DFT results

| Formula | Space group | Case | Method | Cell volume per atom [Å³ per atom] | experimental value |
|---|---|---|---|---|---|
| Ga4SnSb2Te | I-4 | - | DFT (r2SCAN) | 29.4 | - |
| PtSi3P2 | P1 | - | DFT (r2SCAN) | 17.2 | - |
| Ti8CuPb7O24 | P4mm | - | DFT (r2SCAN) | 13.3 | - |
| Ag2ZnGeS4 | I-42m | - | DFT (r2SCAN) | 21.4 | - |
| Ti3Be2 | P4/mbm | no spin | DFT (r2SCAN) | 13.9 | - |
| AgC4N3 | Ima2 | - | r2SCAN+rVV10 | 14.8 | - |
| Mn2Ti3O8 | C2/m | - | hybrid DFT (HSE06) | 11.2 | - |
| AgLaAs2 | Pbcm | - | DFT (r2SCAN) | 23.0 | - |
| Zn8In7Al8SbO32 | C2/m | - | r2SCANh | 11.6 | - |
| Sn3RhCa3 | C2/m | - | DFT (r2SCAN) | 26.8 | - |
| CeZr11O24 | P1 | - | DFT (r2SCAN) | 12.0 | - |
| Ti6As2O | C2/m | - | DFT (r2SCAN) | 14.6 | - |
| pyrochlore Sn2Er2O7 | - | - | hybrid DFT (HSE06) | 12.5 | - |
| ordered Hg0.5Zn0.5S | R3m | - | r2SCAN+rVV10 | 22.3 | - |
| BaSeO4 | I41/a | - | DFT (r2SCAN) | 15.9 | BaSeO4 (Pnma): volume = 15.63 Å³/atom (293 K, diffraction) |
| Y4GeS3 | R-3m | - | DFT (r2SCAN) | 22.4 | - |
| Ca16ScSn14O48N | P-1 | spin polarisation off | r2SCANh | 12.4 | - |
| scheelite-type CrSrO4 | - | - | DFT (r2SCAN) | 13.8 | CrSrO4 (P21/c): volume = 14.26 Å³/atom (diffraction) |
| PtTi2N | Cmcm | - | DFT (PBEsol) | 12.4 | - |
| Cs2CaH4 | I4/mmm | - | DFT (r2SCAN) | 23.4 | - |
| CrIn8Si7O28 | Cm | - | B3LYP | 12.4 | - |
| TaXe8I7F56 | I4 | - | r2SCAN+rVV10 | 16.7 | - |
| Ir2Mn | C2/m | - | DFT (r2SCAN) | 14.0 | - |
| SnPd15La16Sb32 | I-42m | - | r2SCAN+rVV10 | 25.7 | - |